bismuth selenide iodide (BiSeI) (Pnma, #62); revPBE (remark: it relaxed far from the starting structure); unit-cell parameter a: 11.850 angstrom; cell length b: 4.388 angstrom; c-axis lattice parameter: 13.190 angstrom [measured: a = 8.707, b = 4.22, c = 10.584 Å (on the paper's own axes)]
B2 IrAl; r²SCAN, corrected for spin-orbit coupling; ΔHf: -1.0 eV atom⁻¹ [measured: formation enthalpy -185.5 kJ/mol (powder, direct synthesis calorimetry)]